{"formula": "Pb3Cd2S5", "sg": "I4/mmm", "xc": "MACE-MPA-0 (machine-learned potential)", "volume per atom [Å3/atom]": 24.9}
{"formula": "ordered Ga₀.₁₂₅Al₀.₈₇₅P₀.₂₅As₀.₇₅", "sg": "Pm", "xc": "GFN1-xTB (tight binding)", "volume per atom [Å3/atom]": 21.8}
{"formula": "C₁₈H₄F₄N₄S₄", "sg": "P1̄", "xc": "HSE06+D3", "volume per atom [Å3/atom]": 12.5, "lab value": "volume 12.15 Å³/atom (93 K, diffraction)"}
{"formula": "CoPtAl₆", "sg": "P6̄m2", "xc": "r2SCAN meta-GGA", "volume per atom [Å3/atom]": 14.7}